DFT results

With PBE+D3(BJ), we obtain for HfSe2Te2Zr [#6] an E_f of -1.1 eV atom⁻¹.

With PBEsol, we obtain for BiAlO3 [R3m] an E_f of -2.2 eV atom⁻¹.

Calculations on I6KPb2Tl [#38] (superlattice period 1 + 1) with PBEsol yield an E_f of -1.0 eV atom⁻¹.

With LDA, we obtain for MnSSe [#10] (remark: doubtful: it includes the strain energy of another functional's geometry) an E_f of -0.5 eV atom⁻¹.

Calculations on CGePb4Sn2 [#156] (superlattice period 1 + 1) with PET-OMAD-S (machine-learned potential) yield an E_f of 0.6 eV atom⁻¹.

With LDA, we obtain for As2CdMgP2Si2 [#81] (superlattice period 2 + 2) (remark: doubtful: it includes the strain energy of another functional's geometry) an E_f of -0.2 eV atom⁻¹.

Calculations on CuAu-ordered CuInS2 [#115] with PBEsol yield an E_f of -0.5 eV atom⁻¹. Experimentally, CuInS2 (I-42d) has a formation enthalpy of -221.7 kJ/mol.

Calculations on MoSi2Ti [#187] with r2SCAN yield an E_f of -0.3 eV atom⁻¹.

With PBEsol, we obtain for Na6Sn2Zn [#12] (remark: doubtful: it includes the strain energy of another functional's geometry) an E_f of -0.2 eV atom⁻¹.

With PET-OMAD-S (machine-learned potential), we obtain for orthorhombic PdSi an E_f of -0.6 eV atom⁻¹. In the lab, it shows a formation enthalpy of -57.8 kJ/mol.

Calculations on Ge2MoSi2W [#12] (superlattice period 2 + 2) with r2SCAN (remark: doubtful: it includes the strain energy of another functional's geometry) yield an E_f of -0.2 eV atom⁻¹.

Calculations on HfTiN2 [P-3m1] with PET-OMat-S (machine-learned potential) yield an E_f of -1.5 eV atom⁻¹.

Calculations on CdHgSe2Te2Zn2 [#7] (superlattice period 2 + 2) with PBEsol yield an E_f of -0.4 eV atom⁻¹.

Calculations on W6ReMo [P2/m] (2 + 2 superlattice) with PET-OMAD-S (machine-learned potential) yield an E_f of 0.0 eV atom⁻¹.

Calculations on CdMgTe2 [#115] with BLYP (remark: doubtful: it includes the strain energy of another functional's geometry) yield an E_f of -0.8 eV atom⁻¹.

With PBE, we obtain for chalcopyrite AgGaSe2 (remark: doubtful: it includes the strain energy of another functional's geometry) an E_f of -0.5 eV atom⁻¹. Experimentally, it has a formation enthalpy of -239.4 kJ/mol (298 K, EMF).

With PBE, we obtain for GeMoSi [#107] (remark: doubtful: it includes the strain energy of another functional's geometry) an E_f of -0.3 eV atom⁻¹.

With vdW-DF2, we obtain for YScIn [P3m1] (2 + 2 superlattice) (remark: doubtful: it includes the strain energy of another functional's geometry) an E_f of -0.2 eV atom⁻¹.

With PBEsol+D3(BJ), we obtain for AgNaO [#47] (superlattice period 1 + 1) (remark: doubtful: it includes the strain energy of another functional's geometry) an E_f of -0.7 eV atom⁻¹.

Calculations on Al3PSb2 [Imm2] with PBEsol yield an E_f of -0.2 eV atom⁻¹.

With PBE, we obtain for CrNi3 [#59] (remark: not the ground state) an E_f of 0.0 eV atom⁻¹.

With PBE+D3(BJ), we obtain for Janus SSeSn an E_f of -0.4 eV atom⁻¹.

Calculations on CdSe2Zn [#156] with PBE yield an E_f of -0.6 eV atom⁻¹.

With PBEsol, we obtain for TaCuS2 [P63mc] (remark: doubtful: it includes the strain energy of another functional's geometry) an E_f of -0.9 eV atom⁻¹.

With LDA, we obtain for AgCuIn2Se4 [#82] an E_f of -0.4 eV atom⁻¹.

With MACE-MPA-0 (machine-learned potential), we obtain for CoCu2Ni [#13] (superlattice period 2 + 2) an E_f of 0.0 eV atom⁻¹.

With SevenNet-l3i5 (machine-learned potential), we obtain for CoNiPd2Si4 [#99] (superlattice period 1 + 1) an E_f of -0.4 eV atom⁻¹.

Calculations on HfS8SiTi2 [#47] (superlattice period 1 + 1) with PBE (remark: doubtful: it includes the strain energy of another functional's geometry) yield an E_f of -1.0 eV atom⁻¹.

With PBEsol, we obtain for ZrSnS3Te [P1] (3 + 3 superlattice) an E_f of -0.6 eV atom⁻¹.

Calculations on A15 Nb3Sn with MACE-MPA-0 (machine-learned potential) yield an E_f of -0.2 eV atom⁻¹. In the lab, NbSn0.3333 (alloy, Pm-3n) shows a formation enthalpy of -21.59 kJ/mol (298 K, Knudsen effusion mass spectrometry at high temperature).

With SevenNet-0 (machine-learned potential), we obtain for BiCl2O2Y [#99] (superlattice period 1 + 1) an E_f of -2.2 eV atom⁻¹.

Calculations on Al4CuNbRuTi [#25] (superlattice period 1 + 1) with LAK (remark: doubtful: it includes the strain energy of another functional's geometry) yield an E_f of -0.4 eV atom⁻¹.